Q: What does DFT (PBE) give for MgCdZnO₃ (Cm, no. 8)?
A: The calculated largest energy gap near the Fermi level is 0.871 eV and the calculated highest occupied to lowest unoccupied eigenvalue gap is 0.871 eV.

Task: estimate the DFT (r2SCAN) result for Fe at the Cd position (FeCd) in CdCr₂Se₄ (I4₁/amd, no. 141) (1-in-4 replacement) (remark: doubtful).
Answer: calculated largest energy gap near the Fermi level 0.483 eV and calculated highest occupied to lowest unoccupied eigenvalue gap 0.483 eV
In experiments on undoped CdCr2Se4 (Fd-3m), the band gap is 1.16 eV (20 K).

Task: estimate the hybrid DFT (HSE06) result for a sheet of Sc₂Ge₂S₅.
Answer: calculated largest energy gap near the Fermi level 1.524 eV and calculated highest occupied to lowest unoccupied eigenvalue gap 1.524 eV

Task: estimate the mBJ result for a neutral As-on-Al antisite (AsAl) (next to 2 As and 2 Sb) in ordered Ga₀.₂Al₀.₈As₀.₆Sb₀.₄ (Cm, no. 8) (cell size N_atoms = 30).
Answer: calculated largest energy gap near the Fermi level 0.817 eV and calculated highest occupied to lowest unoccupied eigenvalue gap 0.817 eV

Task: estimate the DFT (r2SCAN) result for Al substituting for Zn (site 4 of 5) in 15R-ZnS (R3m) (1 in 20).
Answer: calculated largest energy gap near the Fermi level 2.655 eV and calculated highest occupied to lowest unoccupied eigenvalue gap 0.000 eV
In experiments on undoped ZnS (β, zincblende, F-43m), the band gap is 3.84 eV.

Q: What does LAK give for Sb at the Te position (SbTe) in alpha-GeTe (1-in-16 replacement) (remark: doubtful)?
A: The calculated largest energy gap near the Fermi level is 0.211 eV and the calculated highest occupied to lowest unoccupied eigenvalue gap is 0.000 eV.
In the lab, undoped GeTe (distorted rock salt, R3m) shows a band gap of 0.6 eV.

Task: estimate the HSE06@PBE result for Lu₂CdS₄ (I4₁/amd, no. 141).
Answer: calculated largest energy gap near the Fermi level 2.133 eV and calculated highest occupied to lowest unoccupied eigenvalue gap 2.133 eV
Experiment gives Lu2CdS4 (Fd-3m) a band gap of 2.5 eV (powder, 300 K, optical).

Task: estimate the mBJ result for In2AlSb3 (P3m1).
Answer: calculated largest energy gap near the Fermi level 1.055 eV and calculated highest occupied to lowest unoccupied eigenvalue gap 1.055 eV